Calculated properties

According to PET-MAD-S 1.6 (machine-learned potential), a nanosheet of YCI (space group C2/m) (1 monolayer) (remark: doubtful: it includes the strain energy of another functional's geometry) has an enthalpy of formation of -1.16 eV atom⁻¹.
According to DFT (PBEsol), a (100)-oriented surface of RuPt (space group Pmn2_1) (8.2 Å thick film) has a density of states N(E) averaged over approximately EF ± 0.2 eV of 1.457 states/eV per atom.
At the r²SCAN+D3(BJ)-ATM+SOC level, β-InSe shows a mean atomic volume of 29.8 Å3/atom.
At the DFT (PBEsol) level, GeSb2Te4 (space group R-3m) shows an enthalpy of formation of -0.02 eV atom⁻¹. When it is measured, the formation enthalpy is -79.14 kJ/mol (layered tetradymite-like, 298 K, silver-saturated, extrapolated from 455-505 K, EMF of galvanic cells).
At the DFT (PBE) level, a neutral Ga-on-Al antisite (site 3 of 3) in In2GaAl3N6 (space group Cm) (36-atom cell, from the pure elements) shows a defect formation energy of 1.80 eV.
According to DFT-LDA, the (100) surface of CoPtGeSi (space group P21) (8.9 Å film) has a WF of 4.87 eV.
According to MACE-MPA-0 (machine-learned potential), ZrTiO4 (space group Pc) has a mean atomic volume of 11.4 Å3/atom.
According to DFT (PBEsol), a (100)-oriented surface of ZrPtSi2 (space group Pmn2_1) (6.1 Å thick film) has a WF of 4.34 eV.
According to AM05, IrSb3 (space group Im-3) has a calculated occupied-unoccupied gap of 0.119 eV.
At the DFT (PBEsol) level, a (100)-oriented surface of Cu2Sb-type MnAlGe (space group P4/nmm) (3.8 Å thick film) shows a WF of 4.54 eV.
At the optB88-vdW level, ordered Hf0.5Zr0.5Si (space group P2_1/m) shows a density of states N(E) averaged over approximately EF ± 0.2 eV of 0.244 states/eV per atom.
According to PBE+D3(BJ), Hf3VSe8 (space group C2/m) (remark: doubtful) has a lattice parameter a of 12.05 Å, a lattice constant b of 7.226 Å, a unit cell dimension c of 8.682 Å, a density of 7.421 g/cc, a mean NN distance of 2.587 Å and a β (conventional cell) of 133.9 degrees.
According to DFT (r2SCAN), Al2InGa3Sb6 (space group Cm) has a conduction-band effective mass of 0.04 m₀.
According to DFT (PBEsol), TaNbP2O10 (space group P4mm) has a calculated band gap Eg of 3.20 eV.
At the PET-OMat-S (machine-learned potential) level, Tl2BiSbSe4 (space group C2/m) shows an enthalpy of formation of -0.40 eV atom⁻¹.
At the SevenNet-0 (machine-learned potential) level, a neutral Ta-on-Al antisite defect (site 1 of 2) in TaTiAl6 (space group P-6m2) (24-site supercell, all Δμ = 0 relative to the elemental phases) shows a defect formation energy of 0.25 eV.
At the DFT-LDA level, a neutral N vacancy in HfTaCN (space group R3m) (28-atom cell) shows a density of states N(E) averaged over approximately EF ± 0.4 eV of 0.313 states/eV per atom.
According to HSEsol, a (010)-oriented surface of SiO2 (space group Pna2_1) (14.2 Å thick film) has a calculated minimum direct energy gap of 5.381 eV. As measured, bulk SiO2 (P42/mnm) has an optical gap of 8.75 eV (single crystal, 290 K, optical absorption threshold).
At the SevenNet-l3i5 (machine-learned potential) level, MgCd2Zn3O6 (space group Cm) shows a mean atomic volume of 13.8 Å3/atom.
According to DFT (PBE), TaVSi4 (space group F222) has a lattice parameter a of 4.680 Å, a lattice constant b of 8.301 Å, a unit cell dimension c of 8.572 Å, a density of 6.865 g/cc, a mean NN distance of 2.517 Å and a mean bond length at the Ta site for 10-fold coordination of 2.670 Å.
According to rev-vdW-DF2, Bi on the Te site (site 1 of 3) in ordered W0.5Mo0.5S0.5Te1.5 (space group P3m1) (1 out of 12) (remark: doubtful: the moment doesn't fit the electron count, so bands are partly filled on this k-mesh) has a calculated occupied-unoccupied gap of 0.000 eV.
According to DFT (PBEsol), Sb on the Se site in ordered PbSe0.5Te0.5 (space group P-1) (1 out of 8) has a calculated largest eigenvalue gap in the neighborhood of the Fermi level of 0.293 eV and a calculated occupied-unoccupied gap of 0.000 eV. In the lab, undoped PbSe0.5Te0.5 (alloy, Fm-3m) shows a band gap of 0.3 eV (300 K, optical gap).
At the mBJ level, BaScGeH (space group P-6m2) shows a calculated occupied-unoccupied gap of 0.052 eV.
At the DFT (r2SCAN) level, a nanosheet of HfSTe (space group P6_3mc) (4-layer stack) (remark: doubtful: the gap is so narrow that the bands may be crossed or inverted) shows a calculated minimum direct energy gap of 0.686 eV.